First-principles data

We ran HSE06 on ZrTiPd2 [P4/mmm] and found that its average DOS within approximately ±0.4 eV of the Fermi level is 0.679 states/eV per atom.

We ran HSE06 on the (110) surface of tetragonal Ir5Ta4Hf [P4/mmm, No. 123] (6.1 Å thick film) and found that its average DOS within approximately ±0.2 eV of the Fermi level is 0.626 states/eV per atom.

We ran HISS on the (100) surface of tetragonal Pd2Y3 [P4/mbm, No. 127] (11.5 Å thick film) and found that its work function is 3.2 eV.

We ran r²SCAN+rVV10 on the (110) surface of monoclinic CoIr2Ge4 [C2/m, No. 12] (9.8 Å thick film) (remark: doubtful: it includes the strain energy of another functional's geometry) and found that its surface formation energy is 1.8 J/m2.

When trigonal ordered WS0.5Se1.5 [P3m1, No. 156] is calculated with HISS, the calculated widest gap in the density of states around EF is 1.249 eV and the calculated E_gap (HOMO-LUMO) is 1.249 eV.

We ran r²SCAN+D4 on the point defect Ag(Cu) in monoclinic ordered CuBS0.5Se1.5 [C2, No. 5] (1/8 substitution) and found that its energy of substitution is 0.7 eV.

We ran PBEsol on orthorhombic Cu6Pd5Fe [Immm, No. 71] and found that its average DOS within approximately ±0.4 eV of the Fermi level is 0.698 states/eV per atom, its spin polarisation near the Fermi level is -37.84 %, its G_VRH is 52.50 GPa, its Young's modulus (Voigt–Reuss–Hill average) is 143.7 GPa, its largest on-site spin moment is 3.168 μB and its Poisson's ratio νH in the Hill approximation is 0.369.

We ran HSE03 on tetragonal Al2InAs2Sb [I-4m2, No. 119] and found that its calculated minimum direct energy gap is 1.223 eV.

We ran PBEsol on monoclinic Zn3Cd3S2Te4 [Pm, No. 6] (remark: doubtful: the gap is so narrow that the bands may be inverted) and found that its harmonic mean of the directional hole effective masses is 0.148 m₀.

When a neutral Hf vacancy in HfNi3Ge2 [P63/mmc] (36-atom cell) is calculated with r2SCAN, the average outward displacement of the defect's nearest neighbors is -0.033 angstrom and the greatest distance moved by any host atom is 0.168 angstrom.

Measurements on PbSe2 (I4/mcm) find a = 6.427, c = 7.703 Å (powder X-ray diffraction). We ran r2SCAN on tetragonal PbSe2 [I4/mcm, No. 140] and found that its cell length a is 6.475 angstrom and its cell length c is 7.809 angstrom.

We ran TASK on the (010) surface of orthorhombic WMnAl2O8 [Cmmm, No. 65] (9.7 Å thick film) and found that its largest on-site spin moment is 3.097 μB.

We ran PET-MAD-S 1.6 (machine-learned potential) on AgBiSF2 [Cmcm] and found that its volume is 20 Å^3/atom.

We ran BEEF-vdW on orthorhombic ordered Cd0.5Zn0.5O [Cmc21, No. 36] (remark: doubtful: the gap is so narrow that the bands may be crossed or inverted) and found that its calculated minimum direct energy gap is 0.157 eV.

When the (0001) surface of hexagonal Co3Ta [P63/mmc, No. 194] (4.1 Å thick film) is calculated with r2SCAN, the work function is 4.9 eV.

We ran PBEsol on a neutral S-on-P antisite in a sheet of CaPS3 (40-atom cell) and found that its net spin magnetization integrated over the cell is 1 μB and its largest on-site spin moment is 0.146 μB.